{"formula": "LiH2N", "sg": "P-421m", "xc": "HSE06@PBE", "calculated Eg^dir [eV]": 5.355}
{"formula": "indium monophosphide", "case": "+0.75% [110] uniaxial strain", "xc": "GLLB-SC", "calculated Eg^dir [eV]": 1.310, "measured": "unstrained InP (zincblende, F-43m): band gap 1.34 eV (298 K, direct)"}
{"formula": "GaAl3N4", "sg": "P3m1", "xc": "AM05", "calculated Eg^dir [eV]": 3.134, "measured": "Al0.75Ga0.25N (alloy, wurtzite, P63mc): band gap 5.25 eV (film, 300 K, deep-UV photoluminescence)"}
{"formula": "Mg2Cd2Se3Te", "sg": "Cm", "case": "+2.4% biaxial strain in the (001) plane, other dimensions held", "xc": "HSE06@PBE", "calculated Eg^dir [eV]": 1.638}
{"formula": "vacancy-ordered double perovskite cesium hexachlorostannate(IV)", "case": "-3% biaxial strain parallel to (001)", "xc": "HSE06@PBE", "calculated Eg^dir [eV]": 3.791, "measured": "unstrained Cs2SnCl6 (vacancy-ordered double perovskite, Fm-3m): band gap 3.9 eV"}
{"formula": "Sc2InBN4", "sg": "Cmmm", "xc": "r²SCAN0", "remark": "doubtful: the step to a band edge, which was taken from another method's bands, may not hold here", "calculated Eg^dir [eV]": 2.478}
{"formula": "KScZr2O6", "sg": "Pmm2", "xc": "PBE", "calculated Eg^dir [eV]": 3.952}
{"formula": "LiAlSn2As4", "sg": "I-4", "case": "pressure: 3 GPa", "xc": "GLLB-SC", "calculated Eg^dir [eV]": 1.406}